{"formula": "alpha-nickel molybdate", "xc": "r2SCAN", "lattice parameter a [angstrom]": 9.561, "b [angstrom]": 8.746, "c [angstrom]": 7.634, "lattice parameter β (conventional cell) [degrees]": 114.0, "expt.": "a = 9.566, b = 8.734, c = 7.649 Å (single crystal, 298 K, X-ray diffraction, on the paper's own axes)"}
{"formula": "BeZn3S4", "sg": "I-42m", "case": "(100) surface, 7.8 Å film", "xc": "PET-OMat-S (machine-learned potential)", "surface energy per unit area [J m-2]": 1.22}
{"formula": "MgSeO4", "sg": "I-4", "case": "As substituting for O, 1 in 16", "xc": "PBEsol+SOC", "M_tot per cell [μB]": 0.998, "largest atomic spin magnetic moment [μB]": 0.394, "maximum magnitude of the site-projected orbital moment [μB]": 0.016}
{"formula": "Ta4Pt4Si3Ge", "sg": "No. 6", "xc": "SevenNet-0 (machine-learned potential)", "θ_D from elastic constants [K]": 106.9}
{"formula": "VIrAl2", "sg": "No. 225", "case": "Pt_Ir center, site fraction 1/8", "xc": "r2SCAN", "ΔE_sub [eV]": -0.35}
{"formula": "Ru4Al3B2", "sg": "P4/mmm", "case": "neutral C interstitial, 36-atom cell", "xc": "N12", "near-Fermi-level density of states (DOS, window half-width ≈ 0.4 eV) [states/eV per atom]": 0.304}
{"formula": "cadmium metagermanate (CdGeO3)", "sg": "No. 15", "xc": "PBEsol", "average volume per atom [Å^3/atom]": 13.0, "expt.": "volume 12.98 Å³/atom (diffraction)"}
{"formula": "MgV2HfO6", "sg": "No. 146", "xc": "r2SCAN", "largest atomic spin magnetic moment [μB]": 1.661}
{"formula": "CoPt2Cu", "case": "thin (110)-oriented layer, ~8 Å thick, outermost Co replaced by Ir", "xc": "PBEsol", "net magnetic moment μ [μB/atom]": 0.50}
{"formula": "Sr2ZrTiO6", "sg": "C2/m", "case": "Ag substituting for Sr, 1 in 6", "xc": "r2SCAN", "ΔE_sub [eV]": 7.68}
{"formula": "Ta2CrC3", "sg": "No. 164", "case": "neutral V_Cr center, simulation box of 48 atoms", "xc": "PBEsol+DMFT", "largest lasting magnetic moment of any d shell in the paramagnetic regime [μB]": 1.680, "instantaneous d-shell moment (maximum over sites) [μB]": 2.426}
{"formula": "AlN", "sg": "R3m", "case": "As substituting for N (site 2 of 5), 1 in 35", "xc": "PBEsol+D4", "ΔE_sub [eV]": 5.29}
{"formula": "SrGaSi", "sg": "No. 187", "xc": "PET-OMAD-S (machine-learned potential)", "average volume per atom [Å^3/atom]": 23.1}
{"formula": "In6P3AsSb2", "sg": "Pm", "xc": "HSE06", "calculated maximum gap around the Fermi energy [eV]": 0.341, "calculated energy gap between occupied and unoccupied states [eV]": 0.341}
{"formula": "Sc4In3AlN8", "sg": "No. 25", "case": "P_N center (site 3 of 6), site fraction 1/16", "xc": "HSE06", "calculated maximum gap around the Fermi energy [eV]": 1.018, "calculated energy gap between occupied and unoccupied states [eV]": 1.018}
{"formula": "V2W2CN3", "sg": "No. 42", "case": "P_N center (next to 4 V and 2 W), site fraction 1/9", "xc": "PBEsol+DMFT", "largest lasting magnetic moment of any d shell in the paramagnetic regime [μB]": 0.099, "instantaneous d-shell moment (maximum over sites) [μB]": 1.719}